Simulation summary

orthorhombic Fe2RhCo (Cmmm) by DFT-PBE (remark: doubtful: it includes the strain energy of another functional's geometry) → formation energy from the elements -0.06 eV/atom
SrZrO3 (Amm2) by DFT (LDA) → cell volume per atom 13.8 Å³ per atom; vs experiment: SrZrO3 (Pnma): volume = 13.79 Å³/atom (diffraction)
orthorhombic TiTaNbN3 (Imm2) by PET-MAD-S 1.6 (machine-learned potential) → cell volume per atom 10.3 Å³ per atom
trigonal Ga5AlN6 (P3m1), +1.2% isotropic strain within the (0001) plane by DFT-PBEsol → perpendicular strain ε⊥ along the (0001) normal -0.584 %
α-NiS (P63/mmc), +3.6% biaxial strain in the (0001) plane by DFT-PBE (remark: without LO-TO splitting) → highest-frequency Γ mode without LO–TO splitting 258 cm⁻¹; vs experiment: unstrained NiS (R3m): highest zone-centre phonon = 370 cm⁻¹ (Raman)
orthorhombic WRu (Imma) by LDA+SOC (remark: doubtful: it includes the strain energy of another functional's geometry) → formation energy from the elements 0.11 eV/atom
orthorhombic ordered TiSe0.5S0.5 (Imm2) by r2SCAN+SOC → average electron speed at the Fermi level 2.323 10⁵ m/s
orthorhombic ordered In0.5Ga0.5Te (I222), -1.2% isotropic strain within the (001) plane by DFT-PBEsol → maximum first-shell In–neighbour separation r_max 3.425 Å, perpendicular strain ε⊥ along the (001) normal 0.985 %
cubic IrInBi (F-43m) by DFT-r2SCAN → formation energy from the elements -0.11 eV/atom
ReVS2Se2 (P-6m2) by PBE+D3(BJ) → formation energy from the elements -0.60 eV/atom
rhombohedral lithium nickel oxide by DFT-PBEsol → cell volume per atom 8.2 Å³ per atom
tetragonal CaMnFeAs2 (I-4m2) by DFT-PBEsol → electronic DOS in a window of about ±0.2 eV centered on the Fermi energy 0.671 states/eV per atom, spin polarization ratio near the Fermi energy -41.80 %, maximum local spin moment 2.162 μB
tetragonal ordered AgI0.5Br0.5 (P4/mmm) by DFT-PBE → energy relative to the P4/nmm ordering 1.768 meV atom⁻¹
monoclinic ordered TiSi0.5Ge0.5 (P2/m), -3.6% [100] uniaxial strain by DFT-PBE → theoretical E_gap 0.00 eV
rhombohedral ordered ZnS0.8Se0.2 (R3m), under 3 GPa pressure by DFT-PBEsol → unit-cell edge length a 3.779 Å, c-axis length 46.44 Å, mass density 4.634 g/cm³, nearest-neighbor distance averaged over all atoms 2.303 Å, shortest S–neighbor distance in the first coordination shell 2.286 Å, maximum first-shell S–neighbour separation r_max 2.306 Å
orthorhombic CuZnS2 (Pmc21) by DFT-PBE → maximum first-shell S–neighbour separation r_max 2.350 Å